compound, space group, case, experimental value, theory, remark, result
BeGeN2, Pna21, (210) surface, -, r2SCAN, may be polar, surface energy 2.33 J/m²
(310)-oriented cubic Fe13Ga3 surface, Pm-3m, -, -, r2SCAN, -, surface energy 2.21 J/m²
Al4HfO8, C2/m, -, -, HSE06, -, calculated least direct gap 5.53 eV; calculated band gap with spin-orbit coupling 5.52 eV
Ruddlesden-Popper SrSm2Al2O7, -, -, -, "HSE06, without spin-orbit coupling", 4f levels left out, calculated band gap in the cell 5.06 eV
monoclinic Ni2Nb8O15, C2/c, -, -, r2SCAN, -, volume 11.3 Å³ per atom
monoclinic RuAsTe, P21/c, -, -, G₀W₀@r2SCAN (with r2SCAN's spin-orbit coupling added), -, calculated least direct gap by G0W0 with spin-orbit coupling 1.58 eV; calculated excess of the least direct gap over the band gap by G0W0 with spin-orbit coupling 0.26 eV
skutterudite NiAs3, -, -, -, r2SCAN+rVV10, -, net magnetic moment 0.00 μB per atom
BaIn2P2, P21/m, -, -, QSGW, -, least direct gap by QSGW 1.23 eV
tetragonal YFe2Ge2, I4/mmm, -, -, the RPA on a reaction (on r2SCAN's orbitals), -, energy given off on taking up solid S by the RPA 2.31 eV per S atom
rhombohedral FeAlO3, R-3, -, "FeAlO3 (Pna21): volume = 9.82 Å³/atom (30 K, diffraction)", r2SCAN+U, -, volume 9.4 Å³ per atom
CaZn2O3, Imm2, -, -, r2SCAN, -, formation energy -2.07 eV per atom
orthorhombic Pr3CoO6, Cmc21, -, -, r2SCAN+U, -, shear modulus 48 GPa; Young's modulus 128 GPa
monoclinic KLiCdO2, C2/m, -, -, r2SCAN, -, volume 15.2 Å³ per atom
orthorhombic Sr5Sb2O2, Ima2, -, -, r2SCAN0, -, formation energy -2.06 eV per atom
triclinic CsCO2N4, P-1, -, -, r2SCAN, -, density 3.16 g/cm³; energy above competing phases 674 meV/atom; cohesive energy 4.32 eV/atom
tetragonal Li2SrSnSe4, I-42m, -, -, the RPA on the volume (on r2SCAN's orbitals), -, volume by the RPA 25.06 Å³ per atom
Ca3Ag4Al7, C2/m, -, -, r2SCAN, -, net magnetic moment 0.00 μB per atom
cubic CsCrN2, Fd-3m, -, -, r2SCAN, -, largest atomic moment 0.99 μB; magnetisation 0.17 T; size of the spin polarisation at Fermi level 81 %; lead of parallel spins over the best other order 33 meV per magnetic atom
(110)-oriented tetragonal FeZn surface, P4/mmm, -, -, r2SCAN, -, work function 4.37 eV
tetragonal Ti3Fe2Be, P4/mmm, -, -, r2SCAN, -, density 5.79 g/cm³; energy above competing phases 6 meV/atom; cohesive energy 4.74 eV/atom; states at Fermi level 0.15 per eV per atom
NbS3-I, P-1, -, "NbS3 (type II, P21/m): band gap = 0.38 eV (Peierls gap 2Δ of the charge-density-wave state)", HSE06, -, calculated least direct gap 1.40 eV
V8Co, R-3, (12-32) surface, -, r2SCAN, -, surface energy 2.79 J/m²
rhombohedral Ca4NH5, R-3m, -, -, "diffusion Monte Carlo on cohesion (with LDA's fixed nodes, against r2SCAN+rVV10)", -, correction by diffusion Monte Carlo to the cohesive energy -0.19 eV per atom
arsenolite (arsenic trioxide), -, -, -, r2SCAN, -, net magnetic moment 0.00 μB per atom